Computed values

When PbTe (Fm-3m) is measured, the volume is 33.73 Å³/atom (diffraction). PET-OMat-S (machine-learned potential) gives rock-salt lead telluride an average volume per atom of 35.5 Å³/atom.
PBE+D3(BJ) predicts that zinc diselenite [#15] (keeping the CdSe$_2$O$_5$ lattice) has an electron effective mass of 0.92 mₑ.
r2SCAN+D3(BJ) predicts that SbOCl3 [P42/mnm] (at 1.5 GPa) has an average volume per atom of 21.2 Å³/atom.
r2SCAN+SOC predicts that LiIrGa$_2$ [#225] has a density of states N(E) averaged over approximately E$_F$ ± 0.2 eV of 0.362 states/eV per atom and a Fermi-surface average of v$_F$ of 8.139 10⁵ m/s.
PBEsol0 gives Pb$_3$ZrTi$_2$O$_9$ [#123] a calculated direct gap E$_g$,dir of 3.722 eV.
DFT (PBEsol) gives ordered Ga$_{0.75}$Al$_{0.25}$N [#156] (+1.6% uniaxial strain parallel to [0001]) a hole effective mass (harmonic mean over directions) of 0.504 mₑ, a total energy per atom referenced to zero strain of 3.002 meV per atom and a uniaxial stress (tension positive) of 5.548 GPa.
In experiments on Si (Fd-3m), the smallest direct gap is 3.3 eV (298 K). GW (G0W0@PBE) gives silicon a calculated direct gap E$_g$,dir of 3.213 eV.
DFT (PBEsol) predicts that antifluorite lithium telluride [#225] has an electron effective mass of 0.35 mₑ.
SevenNet-l3i5 (machine-learned potential) gives CoWP [#62] (biaxially strained by +0.5% in the (001) plane) an average volume per atom of 12.3 Å³/atom.
DFT (PBE) gives La$_2$MnFeO$_6$ [#225] a density of states N(E) averaged over approximately E$_F$ ± 0.2 eV of 0.258 states/eV per atom, a spin polarisation near the Fermi level of -98.79 % and a largest on-site spin moment of 3.423 μ_B.
Experiment gives NbN (Fm-3m) a volume of 10.47 Å³/atom (diffraction). PW91 gives niobium nitride [#186] an average volume per atom of 13.5 Å³/atom.
Experimentally, unstrained Cr2O3 (corundum, R-3c) has an ordered moment of 2.76 μB (for Cr, extrapolated to 0 K). DFT (PBEsol) predicts that corundum-type chromia (+1% biaxial strain parallel to (0001), zero out-of-plane strain) has a largest on-site spin moment of 2.469 μ_B, a total energy per atom referenced to zero strain of 2.227 meV per atom and an avg. in-plane stress (+ = tension) of 4.371 GPa.
MACE-MPA-0 (machine-learned potential) predicts that Ga$_2$Al$_2$N$_3$P [#8] (+1.2% uniaxial strain parallel to [010]) has a total energy per atom referenced to zero strain of 0.965 meV per atom and a uniaxial stress (tension positive) of 1.899 GPa.
MACE-MPA-0 (machine-learned potential) gives AgNiCuAl [P4mm] (remark: without LO-TO splitting) a highest optical phonon frequency at Γ of 268 cm⁻¹.
PBEsol+D3(BJ) predicts that ordered ZnS$_{0.5}$Te$_{0.5}$ [#186] has a lowest zone-center optical phonon frequency (negative if imaginary) of 30.52 cm⁻¹.
Tersoff (force field) gives ordered Si$_{0.5}$Ge$_{0.5}$ [#44] (biaxially strained by +0.5% in the (010) plane) an average volume per atom of 21.4 Å³/atom.
PBEsol+U gives ordered Hf$_{0.5}$Zr$_{0.5}$O$_2$ [#7] a calculated direct gap E$_g$,dir of 4.112 eV.
HSE06@PBE gives ordered Cd$_{0.2}$Mg$_{0.8}$O [#8] a calculated direct gap E$_g$,dir of 3.427 eV.
mBJ predicts that MgSnTa$_2$O$_8$ [#38] has an electron effective mass of 1.29 mₑ.
DFT (PBEsol) predicts that molybdenum diboride [#194] has a lowest zone-center optical phonon frequency (negative if imaginary) of 203.5 cm⁻¹.
GFN1-xTB (tight binding) gives hexagonal close-packed iridium (biaxially strained by +3% in the (11$\bar{2}$0) plane) (remark: doubtful) a total energy per atom referenced to zero strain of -6.313 meV per atom and an avg. in-plane stress (+ = tension) of 3.528 GPa.
MACE-MPA-0 (machine-learned potential) predicts that PtNi$_3$GeSi$_3$ [#6] (at a pressure of 2 GPa) has an average volume per atom of 13.2 Å³/atom.
DFT (LDA) predicts that a 2D sheet of ordered Cd$_{0.5}$Zn$_{0.5}$Cl$_2$ (in-plane ε$_{xx}$ = ε$_{yy}$ = +1.2%) has an ionization energy of 8.01 eV.
DFT (PBE) predicts that LuGaAlN$_3$ [#44] has an average volume per atom of 10.7 Å³/atom.